{"formula": "Zn2GaO2N", "sg": "#36", "case": "F interstitial (F_i)", "xc": "the study of a defect (r²SCAN, against HSE06's band edges)", "defect formation enthalpy at mid-gap EF under the growth conditions most favourable to the defect [eV]": 3.64, "interstitial formation energy at mid-gap (elemental reference) [eV]": -0.24}
{"formula": "2Ha-TaSe2", "xc": "r²SCAN+D4", "K0 [GPa]": 42, "lab value": "TaSe2 (phase not stated): bulk modulus = 44 GPa"}
{"formula": "Mn2FeWO6", "sg": "#146", "case": "neutral vacancy on the O sublattice (VO)", "xc": "r²SCAN", "change in total cell magnetization due to one vacancy [Bohr magnetons]": 0.00}
{"formula": "HfNb2C2", "sg": "Immm", "case": "dilute Si solute", "xc": "r²SCAN", "solution energy of Si on the C site [eV]": 1.76, "C-site substitutional solution enthalpy of Si at solute saturation [eV]": 3.57, "relaxation volume of Si on the C site [Å^3]": 12.1}
{"formula": "BiZn24Ga23O24N24", "sg": "#8", "xc": "r²SCAN", "volume per atom [Å3/atom]": 11.8}
{"formula": "Ta3Te4S2", "sg": "#12", "xc": "r²SCAN+rVV10", "formation energy from the elements [eV atom⁻¹]": -0.68}
{"formula": "CaCu4Al6", "sg": "#187", "xc": "r²SCAN", "K0 [GPa]": 100}
{"formula": "hexagonal Li2O2", "sg": "#194", "xc": "r²SCAN+rVV10", "net magnetization [Bohr magnetons per atom]": 0.00}
{"formula": "K2Ti4O9(001)", "sg": "#12", "xc": "r²SCAN+rVV10", "surface energy [J/m²]": 0.71}
{"formula": "Sc3Fe3InGa8", "sg": "#221", "xc": "r²SCAN", "K0 [GPa]": 95}
{"formula": "CaZn2N2", "sg": "#164", "xc": "HSE06 with spin-orbit coupling where it matters, averaged at 300 K, over all directions", "average hole effective mass (HSE06) [m_e]": 0.72}
{"formula": "Mo3Rh4", "sg": "#11", "xc": "r²SCAN", "shear modulus of elasticity [GPa]": 148, "E [GPa]": 379}
{"formula": "LaIr3Ga2", "sg": "P6/mmm", "case": "(21-31) surface", "xc": "r²SCAN", "surface energy [J/m²]": 1.71}
{"formula": "Hg3CdS4", "sg": "I-42m", "case": "(114) surface", "xc": "r²SCAN+rVV10", "surface energy [J/m²]": 0.41}
{"formula": "InCrO3", "sg": "#62", "xc": "r²SCAN+U+rVV10, without spin-orbit coupling, over all directions", "conduction-band effective mass [m_e]": 0.36}
{"formula": "YMgCu4(311)", "sg": "#216", "xc": "r²SCAN", "H adsorption energy (r2SCAN) [eV]": -0.78, "ΔE_ads(CH3) at the r²SCAN level [eV]": 0.03, "E_ads(H) − E_ads(CH3) (r²SCAN) [eV]": -0.81}
{"formula": "Sr2InTaO6(110)", "sg": "#87", "xc": "r²SCAN", "energy of adsorption of CO at a metal or metalloid ion site [eV]": -0.50}
{"formula": "Ba24YSc23O60", "sg": "#6", "xc": "r²SCAN", "net magnetization [Bohr magnetons per atom]": 0.00}
{"formula": "LiCaAs", "sg": "Pnma", "xc": "HSE", "formation energy from the elements [eV atom⁻¹]": -1.17}
{"formula": "GeNb2O6", "sg": "#15", "xc": "HSE", "HSE06 maximum zone-center phonon frequency without the non-analytical term correction [cm⁻¹]": 933}
{"formula": "TiV4W(211)", "sg": "#216", "xc": "r²SCAN", "surface energy [J/m²]": 2.84}
{"formula": "Pb2WO5", "sg": "#12", "xc": "G0W0 with spin-orbit coupling", "computed energy band gap [eV]": 4.61, "lab value": "band gap = 3.9 eV (powder, UV/Vis reflectance absorption edge)"}
{"formula": "chalcopyrite CuGaTe2", "sg": "I-42d", "case": "neutral Ga vacancy", "xc": "r²SCAN", "change in total cell magnetization due to one vacancy [Bohr magnetons]": 0.00}
{"formula": "Ag2ZnAlF7", "sg": "#74", "xc": "r²SCAN", "optical dielectric constant calculated with r2SCAN": 2.52}